{"formula": "cubic perovskite SrNbO3", "sg": "#221", "xc": "PET-OMat-S (machine-learned potential)", "Voigt–Reuss–Hill shear modulus [GPa]": 71.26, "VRH Young's modulus [GPa]": 187.3, "elastic constant C11 [GPa]": 321.0, "elastic constant C12 [GPa]": 91.20, "elastic constant C44 [GPa]": 51.24, "Poisson's ratio (Hill)": 0.314}
{"formula": "ordered Mg0.5Zn0.5O", "sg": "#156", "case": "-2.25% strain applied along the [11-20] axis", "xc": "PBE+D3", "average electron effective mass [mₑ]": 0.26}
{"formula": "ordered GaP0.5As0.5", "sg": "#115", "case": "lattice parameters set to Al2PAs values", "xc": "PET-MAD-S 1.6 (machine-learned potential)", "Voigt–Reuss–Hill shear modulus [GPa]": 44.55, "VRH Young's modulus [GPa]": 109.4, "elastic constant C11 [GPa]": 134.5, "elastic constant C12 [GPa]": 20.32, "elastic constant C13 [GPa]": 46.48, "elastic constant C33 [GPa]": 107.4}
{"formula": "MnO2", "sg": "#102", "case": "-0.5% strain applied along the [110] axis", "xc": "mBJ", "magnetic moment per atom [μB/atom]": 0.0}
{"formula": "InCuO", "sg": "#13", "xc": "MACE-MPA-0 (machine-learned potential)", "remark": "doubtful: it relaxed to a cell whose proportions differ from the given one's by over 8%", "formation enthalpy [eV atom⁻¹]": -0.6}
{"formula": "VNbCSi", "sg": "#160", "xc": "PET-MAD-S 1.6 (machine-learned potential)", "cell volume per atom [Å³ per atom]": 13}
{"formula": "ordered LiTa0.5Nb0.5O3", "sg": "#146", "case": "strained +2.25% in shear between [11-20] and [0001]", "xc": "HSE06", "calculated minimum direct band gap [eV]": 4.873}
{"formula": "KYHf2O6", "sg": "Fm-3m", "xc": "PBE", "B0 [GPa]": 165}
{"formula": "HfZrSeS3O2", "case": "2D form, biaxially strained in plane by +1%", "xc": "LDA", "calculated minimum direct band gap [eV]": 1.313}
{"formula": "WNi", "sg": "R-3m", "xc": "SevenNet-l3i5 (machine-learned potential)", "remark": "doubtful: the cell is unstable against strain in DFT", "Voigt–Reuss–Hill shear modulus [GPa]": 65.51, "VRH Young's modulus [GPa]": 181.9, "elastic constant C11 [GPa]": 376.2, "elastic constant C12 [GPa]": 233.9, "elastic constant C13 [GPa]": 197.6, "elastic constant C33 [GPa]": 434.7}
{"formula": "Sr6N2BiAs", "sg": "#225", "xc": "PET-OMAD-S (machine-learned potential)", "formation enthalpy [eV atom⁻¹]": -0.9}
{"formula": "AuAg3", "sg": "#65", "xc": "r2SCAN", "average DOS within approximately ±0.2 eV of the Fermi level [states/eV per atom]": 0.261}
{"formula": "Li4AgF5", "sg": "#166", "case": "+3% biaxial strain in (0001), no Poisson relaxation", "xc": "PBE", "elastic strain energy [meV/atom]": 6.870, "direction-averaged in-plane stress σip (positive for tension) [GPa]": 4.157}
{"formula": "Y3Ni6Si2", "sg": "Im-3m", "case": "+2.4% uniaxial strain along [111], other dimensions held", "xc": "SevenNet-0 (machine-learned potential)", "elastic strain energy [meV/atom]": 5.053, "tension-positive uniaxial stress [GPa]": 4.270}
{"formula": "B-Nb2O5", "sg": "#15", "experiment": "Nb2O5 (orthorhombic, Pbam): band gap = 3.5 eV", "xc": "r2SCAN", "calculated minimum direct band gap [eV]": 3.121}
{"formula": "SnWO5", "sg": "#107", "xc": "SevenNet-0 (machine-learned potential)", "cell volume per atom [Å³ per atom]": 19}
{"formula": "Ti2Fe4SnC", "sg": "R-3m", "xc": "PBE", "calculated band gap Eg [eV]": 0.0}
{"formula": "La2RuCoO6", "sg": "#225", "xc": "r2SCAN", "magnetic moment per atom [μB/atom]": 0.5}
{"formula": "In3GaAl2N6", "sg": "#156", "xc": "PET-OMat-S (machine-learned potential)", "formation enthalpy [eV atom⁻¹]": -0.4}
{"formula": "CsY2CAs", "sg": "#99", "case": "under biaxial strain of +0.5% in the (001) plane", "xc": "PBE", "cell volume per atom [Å³ per atom]": 35}
{"formula": "CuPt-ordered InGaP2", "sg": "R3m", "case": "+2% biaxial strain in the (0001) plane, other dimensions held", "experiment": "unstrained Ga0.5In0.5P (CuPt-ordered, R3m): band gap = 1.85 eV (298 K, ordered alloy, smallest gap observed)", "xc": "PBE", "calculated band gap Eg [eV]": 0.4}
{"formula": "CoNi2Cu", "sg": "#10", "xc": "revPBE", "average DOS within approximately ±0.2 eV of the Fermi level [states/eV per atom]": 1.292, "Fermi-surface average of vF [10⁵ m/s]": 2.416, "near-EF spin polarization [%]": -73.13, "largest local magnetic moment (spin contribution) [μB]": 1.677}
{"formula": "BiSbO4", "sg": "Cmmm", "case": "at 12 GPa", "experiment": "BiSbO4 (C2/c) at ambient pressure: volume = 12.86 Å³/atom (293 K, diffraction)", "xc": "PBE", "cell volume per atom [Å³ per atom]": 14}
{"formula": "cubic perovskite LaAlO3", "case": "+1.5% strain applied along the [110] axis", "experiment": "unstrained LaAlO3 (R-3c): band gap = 5.6 eV (single crystal, optical measurement)", "xc": "GW (G0W0@PBE)", "calculated minimum direct band gap [eV]": 4.743}